tetragonal Sc₅O₄N (I4/m) (spin-orbit: if heavy) was studied in r²SCAN, where its ω_log (r2SCAN, with any SOC correction) equals 34.5 meV, its intrinsic London penetration depth from r²SCAN, with any correction for spin-orbit coupling equals 40 nm, its clean-limit coherence length (r2SCAN, with any SOC correction) equals 90 nm, its relative spread of the superconducting gap over the Fermi surface (r2SCAN, with any SOC correction) equals 42 %, its λ × mean-squared phonon energy from r2SCAN (SOC correction included, if any) equals 894 meV² and its thermodynamic critical field H_c at 0 K equals 70 mT. Within r2SCAN+rVV10, the (011̄5) facet of rhombohedral Bi₂SbTe (R3̄m) is found to have a γ_surf of 0.3 J m⁻². tetragonal indium gallium nitride (InGa₃N₄) (I4̄2m) (temperature: 300) was studied in Boltzmann equation in PET-MAD, on a structure that the potential relaxed and DFT didn't, where its MLIP-BTE ⟨κ_lat⟩ at 300 K equals 78.79 W/(m K), its lattice thermal conductivity (LTC) along the highest-LTC direction, MLFF-based BTE, 300 K equals 80.92 W/(m K), its lattice thermal conductivity along the least conductive direction at 300 K (BTE, machine-learned potential) equals 74.52 W/(m K), its MLIP-based Boltzmann-transport lattice thermal conductivity anisotropy (highest/lowest direction) at 300 K equals 1.09, its average isotopically pure lattice thermal conductivity at 300 K (BTE, machine-learning potential) equals 87.40 W/(m K) and its average phonon linewidth-to-frequency ratio at 300 K from the Boltzmann transport equation with a machine-learned interatomic potential equals 0.22 %. In the lab, In0.25Ga0.75N (alloy, P63mc) shows a thermal conductivity of 2.8 W/(m K) (film, 608 nm, 295 K, time-domain thermoreflectance). Within HSE, NdAlO₃ perovskite (R3̄c) (remark: 4f levels left out) is found to have a calculated direct band gap of 5.78 eV and a calculated band gap including spin-orbit coupling of 5.70 eV. Within Meep, on r2SCAN with the gap of HSE06, triclinic In₃Ga₃TeSe₅Cl₆ (P1̄) is found to have a wire-grid ER (193 nm) of 41.5 dB and a TM transmittance of the wire grid at 193 nm of 29 %. Within r²SCAN, monoclinic vanadium sulfide (V₄S₇) (P2₁/m) is found to have a bulk modulus K of 29 GPa. Within a fit to the RPA's screening (on r2SCAN's bands), TiSnCl6 (R-3) is found to have a range-separation parameter μ of 1.19 Å⁻¹. Within HSE, cubic Pb₄Al₆O₁₂Te (I4̄3m) is found to have a calculated energy band gap of 3.2 eV.